Computed values

Compound  Space group  System  experiment  Method  Remark  Highest Γ-point phonon frequency [1/cm]
BaMg<sub>5</sub>P<sub>4</sub>  No. 164  +1.5% strain applied along the [1-100] axis  -  PBEsol  without LO-TO splitting  343
barium bromide iodide  No. 62  -  -  r²SCAN+D3(BJ)  without LO-TO splitting  125
HfSiTi  No. 129  +2.4% strain applied along the [110] axis  -  MACE-MPA-0 (machine-learned potential)  without LO-TO splitting  310
CaPt<sub>2</sub>Y  No. 123  -1.5% strain applied along the [001] axis  -  PBEsol  without LO-TO splitting  244
BaB2ZrS3O3  P1  -  -  PBE0-1/3  without LO-TO splitting  1278
GaIn<sub>3</sub>N<sub>5</sub>Sc  No. 160  -  -  PBEsol  without LO-TO splitting  670
As<sub>4</sub>CdPb<sub>2</sub>Zn  No. 82  cell parameters taken from CdZnPb<sub>2</sub>Sb<sub>4</sub>  -  PET-OMAD-S (machine-learned potential)  without LO-TO splitting  153
ZrAl3-type Pd3In  I4/mmm  +1% uniaxial strain along [001]  -  r2SCAN  without LO-TO splitting  198
Se<sub>2</sub>SnTe<sub>2</sub>Zn<sub>2</sub>  No. 3  -  -  PET-MAD-S 1.6 (machine-learned potential)  without LO-TO splitting  213
infinite-layer CaCuO<sub>2</sub>  -  +2% strain applied along the [100] axis  CaCuO2 (infinite-layer, P4/mmm): highest zone-centre phonon = 573 cm⁻¹ (film, 300 K, infrared reflectivity)  r2SCAN  without LO-TO splitting  626
AlP<sub>2</sub>Y  No. 156  -  -  PBEsol  without LO-TO splitting  401
GaAg3  Pm-3m  -  -  r2SCAN  without LO-TO splitting  160
Fe6Al3VSi2  Cmmm  +1.6% uniaxial strain along [001]  -  r2SCAN  without LO-TO splitting  399
Fe<sub>3</sub>OPd  No. 221  cell parameters taken from Fe<sub>3</sub>PdN  -  PBEsol  without LO-TO splitting  611
HfGe2TiO8  Cmmm  -  -  r2SCAN  without LO-TO splitting  831
AgAuCu<sub>2</sub>  No. 10  cell parameters taken from Pd<sub>2</sub>AgAu  -  EAM (force field)  without LO-TO splitting  175
dimagnesium silicate  No. 36  P = 15 GPa  Mg2SiO4 (Fd-3m) at ambient pressure: highest zone-centre phonon = 834 cm⁻¹ (Raman)  PBEsol  without LO-TO splitting  938
InSn  No. 123  -  -  optB88-vdW  without LO-TO splitting  79
HfTiCu  I4mm  +1.5% uniaxial strain along [100]  -  r2SCAN  without LO-TO splitting  246
BaCaCdAs2  Cmc21  -  -  PBEsol  without LO-TO splitting  233
CuGa<sub>2</sub>LiSe<sub>4</sub>  No. 82  +1.5% strain applied along the [110] axis  -  PBEsol  without LO-TO splitting  363
AsBi<sub>3</sub>S<sub>6</sub>  No. 160  -  -  MACE-MPA-0+D3(BJ) (machine-learned potential)  without LO-TO splitting  328
As<sub>2</sub>In<sub>5</sub>PSb<sub>2</sub>  No. 12  under +6.75% shear between [001] and [010]  -  PET-MAD-S 1.6 (machine-learned potential)  without LO-TO splitting  218
AgAlS2  R-3m  -  -  r²SCAN+D4  without LO-TO splitting  470